RbLiCd₃O₄ (space group Cm); DD-PBE0; theoretical widest gap near the Fermi level 2.604 eV; theoretical gap between filled and empty levels 2.604 eV
W₃MoS₇Te (space group P3m1), selenium at the tellurium position, 1 in 4; rVV10; theoretical widest gap near the Fermi level 0.380 eV; theoretical gap between filled and empty levels 0.380 eV
CaGa₂As₂O₇ (space group R32); r2SCANh; theoretical widest gap near the Fermi level 5.192 eV; theoretical gap between filled and empty levels 5.192 eV
rhombohedral barium titanate, cadmium at the titanium position, 1 in 7; GGA-PBEsol; theoretical widest gap near the Fermi level 2.463 eV; theoretical gap between filled and empty levels 0.000 eV; vs experiment: undoped BaTiO3 (perovskite, P4mm): band gap 3.22 eV
Al₃As₂Sb (space group P6₃mc), tellurium at the arsenic position (site 1 of 2), 1 in 16; HSE; theoretical widest gap near the Fermi level 1.066 eV; theoretical gap between filled and empty levels 0.000 eV
RbLiSiF₆ (space group P312), neutral native fluorine interstitial, 27-atom cell; r2SCAN+D4; theoretical widest gap near the Fermi level 7.465 eV; theoretical gap between filled and empty levels 0.800 eV
Ba₅Nb₄O₁₅ (space group P3̄m1), tin at the niobium position (6-fold site), 1 in 4; HSE; theoretical widest gap near the Fermi level 4.420 eV; theoretical gap between filled and empty levels 0.000 eV; net spin moment of the cell 1 μB; largest spin moment on one atom 0.202 μB; vs experiment: undoped Ba5Nb4O15 (P-3m1): band gap 3.59 eV (powder, UV-vis diffuse reflectance)
Mg₃ZnSi₂O₈ (space group R3̄m), sulfur at the oxygen position (3-fold site), 1 in 16; r2SCANh; theoretical widest gap near the Fermi level 3.568 eV; theoretical gap between filled and empty levels 3.568 eV
InAl4PAs4 (space group Imm2), Mg substituting for Al (site 2 of 4), 1 in 20; HSE; theoretical widest gap near the Fermi level 1.972 eV; theoretical gap between filled and empty levels 0.000 eV
Cd₃Hg₃S₅Te (space group Cm); HSE; theoretical widest gap near the Fermi level 1.038 eV; theoretical gap between filled and empty levels 1.038 eV
Ba₄Sn₃O₁₀ (space group I4/mmm), indium at the tin position (site 1 of 2), 1 in 6; HSE (remark: doubtful: a hybrid seldom loses a moment, so this one has probably kept a false state from its start); theoretical widest gap near the Fermi level 3.151 eV; theoretical gap between filled and empty levels 0.000 eV; net spin moment of the cell 0.000 μB; largest spin moment on one atom 0.126 μB
In₅P₂As₂Sb (space group Cm); HSE; theoretical widest gap near the Fermi level 0.440 eV; theoretical gap between filled and empty levels 0.440 eV
Cd₇S₄Se₃ (space group R3); HSE; theoretical widest gap near the Fermi level 0.715 eV; theoretical gap between filled and empty levels 0.715 eV
V₃GaO₈ (space group Cm), titanium at the vanadium position (site 1 of 3), 11.1% Ti; GGA-PBEsol; theoretical widest gap near the Fermi level 1.256 eV; theoretical gap between filled and empty levels 0.000 eV
Al₇As₅Sb₂ (space group Imm2); HSE; theoretical widest gap near the Fermi level 1.272 eV; theoretical gap between filled and empty levels 1.272 eV
Cu₂MnZrS₄ (space group Fmm2); HSE; theoretical widest gap near the Fermi level 2.298 eV; theoretical gap between filled and empty levels 2.298 eV; largest spin moment on one atom 4.286 μB
CuInAl₄O₈ (space group F4̄3m); r2SCAN+D3(BJ); theoretical widest gap near the Fermi level 1.246 eV; theoretical gap between filled and empty levels 0.282 eV
α-lithium antimonide, neutral vacancy on the lithium sublattice (11-fold site), under +2.4% of biaxial strain in the (0001) plane, 24-atom cell; WC; theoretical widest gap near the Fermi level 0.726 eV; theoretical gap between filled and empty levels 0.000 eV; vs experiment: Li3Sb (hexagonal, P63/mmc): band gap 1.0 eV (n-type photocathode)
orthorhombic magnesium silicon nitride; DD-RSH-CAM; theoretical widest gap near the Fermi level 6.491 eV; theoretical gap between filled and empty levels 6.491 eV; vs experiment: band gap 5.6 eV (X-ray emission and absorption)
CsRbAu₂ (space group Fm3̄m), strontium at the cesium position, 1 in 8; r²SCAN; theoretical widest gap near the Fermi level 0.537 eV; theoretical gap between filled and empty levels 0.000 eV
Cu2SiSe3 (space group Cmc21); HSE; theoretical widest gap near the Fermi level 1.715 eV; theoretical gap between filled and empty levels 1.715 eV
Mg5ZnO6 (space group R32), In substituting for Zn, 1 in 4; AM05; theoretical widest gap near the Fermi level 2.476 eV; theoretical gap between filled and empty levels 0.000 eV
K₁₆Au₄TeCl₁₁ (space group I4/mmm); M11 (remark: doubtful); theoretical widest gap near the Fermi level 5.584 eV
β-indium monoselenide, copper at the indium position, 1 in 16; DD-RSH-CAM; theoretical widest gap near the Fermi level 0.752 eV; theoretical gap between filled and empty levels 0.752 eV; vs experiment: undoped InSe (P63/mmc): band gap 1.34 eV (12 K, photoluminescence)
In₅P₃AsSb (space group Cm); HSE; theoretical widest gap near the Fermi level 0.591 eV; theoretical gap between filled and empty levels 0.591 eV
Na₄NiTeO₆ (space group P1̄); DD-RSH-CAM; theoretical widest gap near the Fermi level 5.984 eV; theoretical gap between filled and empty levels 5.984 eV; largest spin moment on one atom 1.826 μB
fergusonite lutetium niobate, silver at the niobium position, 1 in 4; DD-r2SCANH (remark: doubtful); theoretical widest gap near the Fermi level 2.872 eV
beta-PbO (space group Pbcm), Hf substituting for Pb, 1 in 16; sX-LDA; theoretical widest gap near the Fermi level 1.889 eV; theoretical gap between filled and empty levels 0.518 eV; vs experiment: undoped PbO (orthorhombic, Pbcm): band gap 2.7 eV (indirect)
SnSb₄Se₇ (space group P2₁/m), indium at the tin position, 1 in 4; r²SCAN; theoretical widest gap near the Fermi level 0.429 eV; theoretical gap between filled and empty levels 0.000 eV
LiBaBi (space group P63/mmc), neutral Li vacancy, 24-atom cell; GGA-PBEsol; theoretical widest gap near the Fermi level 0.495 eV; theoretical gap between filled and empty levels 0.000 eV
aluminum monoxycarbide (space group I4̄2d), neutral hydrogen at an interstitial site, 32-atom cell; r²SCAN; theoretical widest gap near the Fermi level 2.205 eV; theoretical gap between filled and empty levels 0.000 eV
CsB₂TaO₆ (space group Pmn2₁), rhenium at the tantalum position, 1 in 4; r2SCAN+D3(BJ); theoretical widest gap near the Fermi level 1.992 eV; theoretical gap between filled and empty levels 0.000 eV